Computed values

Crystal; Symmetry; System; measured; Functional; Remark; Result
ZrMoS4; P-6m2; -; -; PBE+D3(BJ); doubtful; density of states within about 0.2 eV of the Fermi energy 0.175 states/eV per atom
Cu2ZnSnSSe3; Cm; +2% biaxial strain in the (001) plane; -; PET-OMat-S (machine-learned potential); -; "energy difference ΔE with respect to the unstrained lattice 3.867 meV per atom; direction-averaged in-plane stress σip (positive for tension) 1.308 GPa"
YAlGaN3; P3m1; -; -; LDA; -; volume per atom 10.4 A^3/atom
δ-TiH2; Fm-3m; -; -; r²SCAN; doubtful: the cell is unstable against strain in DFT; "stiffness matrix element C11 104.4 GPa; stiffness matrix element C12 171.2 GPa; stiffness matrix element C44 -37.95 GPa"
CaHgOS; P6_3mc; (0001)-plane biaxial strain: -0.8%; -; HSE06@PBE; -; theoretical smallest valence-to-conduction band gap at the same k-point 1.747 eV
MgO; Fm-3m; -; bulk modulus = 163.1 GPa (experimental value quoted from Sinogeikin and Bass); r²SCAN; -; K0 171 GPa
Sn4SSe7; P3m1; -; -; rev-vdW-DF2; doubtful: the gap is so narrow that the bands may be inverted; effective mass of electrons 0.27 m₀
3R-CuInO2; -; (10-10)-plane biaxial strain: +0.8%; -; PET-MAD-S 1.6 (machine-learned potential); -; "energy difference ΔE with respect to the unstrained lattice 1.414 meV per atom; direction-averaged in-plane stress σip (positive for tension) 2.066 GPa"
Al2NP; P3m1; -; -; HSE06; -; theoretical band-gap energy 0.20 eV
galena (PbS); -; +2.4% strain along [001], no Poisson relaxation; unstrained PbS (Fm-3m): hole mass = 0.1 m_e; PW91; -; directional harmonic mean hole mass ⟨1/mh*⟩⁻¹ 0.149 m₀
cubic BaCl2; Fm-3m; +1% uniaxial strain along [001]; -; B3PW91; -; theoretical band-gap energy 7.26 eV
ordered Mg0.4Hg0.6Te; Imm2; -; -; PW91; -; directional harmonic mean hole mass ⟨1/mh*⟩⁻¹ 0.121 m₀
AlWCP; P3m1; -; -; PET-OMAD-S (machine-learned potential); -; min. optical phonon freq. at Γ (imag. as negative) 123.1 cm-1
MoVS2Se2; P3m1; (0001)-plane biaxial strain: +2.4%; -; LDA; doubtful: the average over energy may be far from the value at the Fermi level itself, and can even change the other way; "density of states within about 0.2 eV of the Fermi energy 0.488 states/eV per atom; spin polarization near the Fermi level -24.26 %"
Cu2O; Pn-3m; -; electron mass = 0.99 m_e (cuprite, polaron mass, before polaron correction); PBE+D3(BJ); -; effective mass of electrons 0.94 m₀
ordered HgS0.5Se0.5; P3m1; -; -; GGA-PBE; -; volume per atom 28.9 A^3/atom
InGa5Al2N8; I-4m2; -; -; GGA-PBE; -; effective mass of electrons 0.19 m₀
ordered Hf0.5Zr0.5O2; P-4m2; shear strain of +1.2% between the [001] and [110] directions; -; AM05; -; "energy difference ΔE with respect to the unstrained lattice 0.165 meV per atom; τ 0.343 GPa"
ordered Hf0.25Zr0.25Ti0.5O2; Pmm2; -; -; LDA; -; effective mass of electrons 0.91 m₀
hcp W; -; -; W (Im-3m): volume = 15.85 Å³/atom (298 K, diffraction); RPBE; -; volume per atom 16.7 A^3/atom
SiSbBr; P3m1; fixed SiSbI cell; -; WC; -; mean Fermi velocity ⟨vF⟩ 3.450 10⁵ m/s
LuMn6Pb6; P6/mmm; -; -; GGA-PBE; -; largest atomic spin magnetic moment 3.270 μB
hcp Y; P6_3/mmc; -; volume = 33.18 Å³/atom (diffraction); CHGNet 0.3.0 (machine-learned potential); -; volume per atom 32.9 A^3/atom
Hg3STe2; P3m1; -; -; MS2; doubtful: it includes the strain energy of another functional's geometry; formation energy from the elements -0.15 eV/atom
Pb2ZrSnO6; R3m; (0001)-plane biaxial strain: +1.6%; -; MACE-MPA-0 (machine-learned potential); -; "energy difference ΔE with respect to the unstrained lattice 5.784 meV per atom; direction-averaged in-plane stress σip (positive for tension) 3.838 GPa"
Zr8O13; R-3; -; -; GGA-PBE; without LO-TO splitting; highest Γ-point phonon frequency 710 cm-1
ScGaO3; R32; -; -; SevenNet-l3i5 (machine-learned potential); -; "G_VRH 74.47 GPa; Hill-averaged Young's modulus 196.5 GPa; stiffness matrix element C11 310.1 GPa; stiffness matrix element C12 148.3 GPa; stiffness matrix element C13 116.6 GPa; stiffness matrix element C33 262.0 GPa"
Zn3SSe2; P3m1; -; -; SevenNet-l3i5 (machine-learned potential); -; volume per atom 27.8 A^3/atom
Al3PAsSb; Cm; -; -; LDA; doubtful: it includes the strain energy of another functional's geometry; formation energy from the elements -0.38 eV/atom
HfPtS2Se2; P2/m; -; -; optB88-vdW; -; theoretical smallest valence-to-conduction band gap at the same k-point 0.767 eV
LaTiRu2O6; R3; -; -; MACE-MPA-0 (machine-learned potential); -; "G_VRH 34.52 GPa; Hill-averaged Young's modulus 97.13 GPa; stiffness matrix element C11 229.8 GPa; stiffness matrix element C12 160.5 GPa; stiffness matrix element C13 147.6 GPa; stiffness matrix element C33 201.1 GPa"
Pb2LaNbO6; Pmm2; -; -; vdW-DF-cx; doubtful: it includes the strain energy of another functional's geometry; formation energy from the elements -2.34 eV/atom